Cl2INa3 (P-6m2) by DFT (LDA) -> bulk modulus 27 GPa
Ge2P2Te5 (P-3m1) by r2SCAN+rVV10 -> crystallographic density Dx 5.947 g/cm³, mean NN distance 2.841 Å, lattice constant a 4.037 Å, c lattice constant 16.72 Å, average distance from the P site to its 6 nearest neighbors 2.834 Å
Al4Mn (Im-3m), on the lattice of MnGa4 by DFT (LDA) (remark: doubtful) -> N(E) within ~0.4 eV of EF 0.529 states/eV per atom
Pb2SSe2Zn (I-4m2) by DFT-PBE -> calculated bandgap 0.83 eV
ordered Sn0.75Ge0.25O2 (C2/m), -2.4% uniaxial strain along [010] by PBE0@PBE -> calculated bandgap 3.62 eV
As3F3Y4 (P2/m) by DFT-PBE -> crystallographic density Dx 4.496 g/cm³, mean NN distance 2.388 Å, lattice constant a 5.984 Å, b-axis lattice constant 4.356 Å, c lattice constant 9.100 Å, conventional-cell β 97.12 deg
H4RbSc (I-4m2) by DFT-PBEsol -> volume per atom 15.7 Å³/atom
ordered Hf0.5Ti0.5O2 (P-4m2) by revTPSS (remark: doubtful: it includes the strain energy of another functional's geometry) -> formation enthalpy -3.17 eV atom⁻¹ [experiment: HfTiO4 (orthorhombic alpha-PbO2 type, disordered, Pbcn): formation enthalpy -2034 kJ/mol, or -3.513 eV/atom (powder, 298 K, oxide-melt solution calorimetry with tabulated oxide enthalpies)]
Zr3SSe3Te2, sheet by DFT-HSE06 -> calculated bandgap 0.61 eV
AlCdInO4 (Imma) by SevenNet-l3i5 (machine-learned potential) -> formation enthalpy -1.92 eV atom⁻¹
O6Pb2TiZr (I4mm), +1% biaxial strain in the (001) plane by DFT-PBEsol -> directionally averaged hole effective mass (harmonic mean) 0.512 m₀, strain energy 1.790 meV per atom, direction-averaged in-plane stress σip (positive for tension) 2.317 GPa
ordered Ta0.2Nb0.8N (Amm2), +1.5% biaxial strain in the (001) plane by DFT-r2SCAN -> maximum first-shell bond length around nitrogen 2.263 Å, out-of-plane strain normal to (001) -0.813 %
Ir3NiSi4 (R3) by revTPSS -> N(E) within ~0.2 eV of EF 0.284 states/eV per atom
Al2AsSb (C222), -4.5% uniaxial strain along [100] by DFT-PBE -> strain energy 10.37 meV per atom, σ_uniaxial (tensile > 0) -2.610 GPa
As4Ge3 (P63/m) by PET-MAD-S 1.6 (machine-learned potential) -> formation enthalpy 0.23 eV atom⁻¹
ordered Ge0.5Si0.5O2 (P21) by LDA+U -> volume per atom 12.5 Å³/atom